Simulation summary

TiCr2B4 (Immm) by MACE-MPA-0 (machine-learned potential) -> atomic volume 8.4 Å^3/atom
TiBr2Cl (Amm2), +0.5% biaxial strain in the (100) plane by rev-vdW-DF2 -> atomic volume 27.2 Å^3/atom
Mg3Y3Au2Cu (P-62m), -2.4% biaxial strain in the (11-20) plane by BEEF-vdW -> N(E) within ~0.2 eV of EF 0.757 states/eV per atom
Mn2CoGe (F-43m), at 8 GPa by r2SCAN (remark: doubtful) -> magnetic moment per atom 0.75 Bohr magnetons per atom [experiment: Mn2CoGe (F-43m) at ambient pressure: saturation moment per atom 0.7475 μB (polycrystal, 5 K, SQUID)]
Cu3Co4Si (I4/mmm) by PBEsol -> atomic volume 10.6 Å^3/atom
Cs2NiF5 (P4/mmm) by HISS -> maximum spin magnetic moment on a single atom 0.882 μ_B
Nb3Ta7 (C2/m) by PBEsol -> atomic volume 17.6 Å^3/atom
Na2ScTiSe4 (P2/m) by r2SCAN -> volumetric mass density 4.267 g/cm³, average nearest-neighbor distance 2.736 Å, unit-cell edge length a 6.672 Å, b lattice parameter 3.855 Å, unit-cell edge length c 7.229 Å, conventional unit cell angle β 107.9 deg
rutile magnesium difluoride (P42/mnm), +2% biaxial strain in the (110) plane by GW (G0W0@PBEsol) -> calculated band gap Eg 11.18 eV [experiment: unstrained MgF2 (P42/mnm): band gap 12.2 eV]
Ta2Ti2Cu3 (P3m1) by r2SCAN+SOC -> N(E) within ~0.2 eV of EF 1.026 states/eV per atom
Na2ScH5 (P4/mmm) by RPA@r2SCAN -> enthalpy of formation -0.19 eV atom⁻¹
Ag2LiSbS4 (I-42m) by PET-OMAD-S+D3(BJ) (machine-learned potential) -> atomic volume 21.9 Å^3/atom
Cr3Pd (Pm-3n) by r2SCAN (remark: doubtful) -> N(E) within ~0.2 eV of EF 1.409 states/eV per atom
Hf3Fe4Al (R-3m) by r2SCAN -> unit-cell edge length a 4.314 Å, unit-cell edge length c 21.21 Å, volumetric mass density 11.45 g/cm³, average nearest-neighbor distance 2.592 Å
SnCdS2 (P-3m1) by RPA@r2SCAN (remark: doubtful: it includes the strain energy of another functional's geometry) -> enthalpy of formation -0.56 eV atom⁻¹
gallium orthotantalate (GaTaO4) (P1) by r2SCAN -> total-energy difference E − E(ordered P2/c) 42.67 meV per atom